Calculated properties

IrCo3Si4 (R3) was studied in SevenNet-l3i5 (machine-learned potential), where its elastic stiffness constant C$_{44}$ equals 62.59 GPa.
Within GGA-PBE, B2 CoFe (Pm-3m) (+2% biaxial strain in the (001) plane, other dimensions held) (remark: without LO-TO splitting) is found to have a maximum zone-center phonon frequency (no LO-TO splitting) of 224 1/cm.
tulameenite (FePt$_{2}$Cu) was studied in MACE-MPA-0 (machine-learned potential) (remark: not the ground state), where its atomic volume equals 14 Å³ per atom.
Within rev-vdW-DF2, ordered MoS₀.₂₅Se₀.₂₅Te₁.₅ (P3m1) (under biaxial strain of +2% in the (101̄0) plane) is found to have a length of lattice vector c of 28.00 Å, a mass density of 7.126 g/cc, a mean nearest-neighbour distance of 2.648 Å, a minimum distance from Mo to its nearest neighbors of 2.460 Å, a largest Mo–ligand distance in the first coordination shell of 2.746 Å and an out-of-plane strain normal to (10$\bar{1}$0) of -0.624 %.
rhombohedral Bi$_{2}$Te$_{2}$Se (R$\bar{3}$m, no. 166) (-3% biaxial strain in the (0001) plane) was studied in PBE+D3(BJ), where its unit cell dimension a equals 4.169 Å, its length of lattice vector c equals 30.74 Å, its mass density equals 8.097 g/cc, its mean nearest-neighbour distance equals 3.034 Å, its minimum distance from Se to its nearest neighbors equals 3.060 Å and its largest Se–ligand distance in the first coordination shell equals 3.060 Å. Experimentally, unstrained Bi2Te2Se (R-3m) has a = 4.281, c = 29.922 Å (powder X-ray diffraction). Experimentally, unstrained Bi2Te2Se (kawazulite, R-3m) has a density of 8.08 g/cm³ (calculated from X-ray cell).
Within GGA-PBE, wurtzite AlSb (P63mc) (+2% biaxial strain in the (10-10) plane, other dimensions held) (remark: without LO-TO splitting) is found to have a maximum zone-center phonon frequency (no LO-TO splitting) of 296 1/cm. As measured, unstrained AlSb (F-43m) has a highest zone-centre phonon of 319 cm⁻¹ (infrared reststrahlen reflectivity).
ZrNbRu2Si2 (Pm) (-1% uniaxial strain along [100]) was studied in GGA-PBE, where its calculated VBM–CBM gap equals 0.0 eV.
tetragonal MnFeNi$_{2}$ (I$\bar{4}$m2, no. 119) (+3.6% biaxial strain in the (001) plane) was studied in GGA-PBEsol (remark: not the ground state), where its unit cell dimension a equals 3.618 Å, its length of lattice vector c equals 6.984 Å, its mass density equals 8.287 g/cc, its mean nearest-neighbour distance equals 2.514 Å, its minimum distance from Fe to its nearest neighbors equals 2.514 Å and its largest Fe–ligand distance in the first coordination shell equals 2.559 Å.